At the GGA-PBEsol level, InTaO$_4$ [#109] (remark: without LO-TO splitting) shows a highest optical phonon frequency at Γ of 818 cm⁻¹. As measured, InTaO4 (P2/c) has a highest zone-centre phonon of 829 cm⁻¹ (powder, Raman scattering). According to G0W0+BSE, POFCl$_2$ [#14] (pressure: 4 GPa) has an E$_B$ of the lowest-lying direct exciton of 2.421 eV, an E$_X$ (lowest bright state) of 7.303 eV and a n(589 nm) with excitonic effects of 1.685. At the PET-OMat-S+D3(BJ) (machine-learned potential) level, Mg$_2$AgInSe$_4$ [#121] (pressure: 4 GPa) shows a mean atomic volume of 24.9 Å³/atom. At the HSE level, Ru$_2$Ni$_4$AlGe$_5$ [#139] shows a mean atomic volume of 12.6 Å³/atom. At the SevenNet-0 (machine-learned potential) level, PdIn$_2$ [#140] shows a mean atomic volume of 21.6 Å³/atom. According to HSE, VNb$_2$Mn$_3$ [#123] has a lowest zone-center optical phonon frequency (negative if imaginary) of 119.6 cm⁻¹. According to HSE, HfNb$_2$V$_3$N$_6$ [#149] (remark: doubtful) has a DOS near E$_F$ (about ±0.4 eV) of 0.147 states/eV per atom, a spin polarization ratio near the Fermi energy of -70.06 % and a largest on-site spin moment of 1.741 μ_B. According to rSCAN, AlB2N3 [Imm2] (at 8 GPa) has a theoretical direct band gap of 3.931 eV. At the HSE level, wolframite-type GaTaO$_4$ [#13] ((001) plane strained biaxially by -1.2%) shows a theoretical band gap of 5.20 eV. When unstrained GaTaO4 (P2/c) is measured, the band gap is 4.61 eV (powder, diffuse reflectance). At the MS2 level, Zr$_3$MoIr$_2$ [#65] (remark: doubtful: it includes the strain energy of another functional's geometry) shows a heat of formation of -0.64 eV/atom. At the HISS level, CoNiCuSn$_2$ [#156] shows a mean atomic volume of 15.2 Å³/atom. At the PET-MAD-S 1.6 (machine-learned potential) level, Cu$_2$MgGeSe$_4$ [#121] shows a heat of formation of -0.58 eV/atom.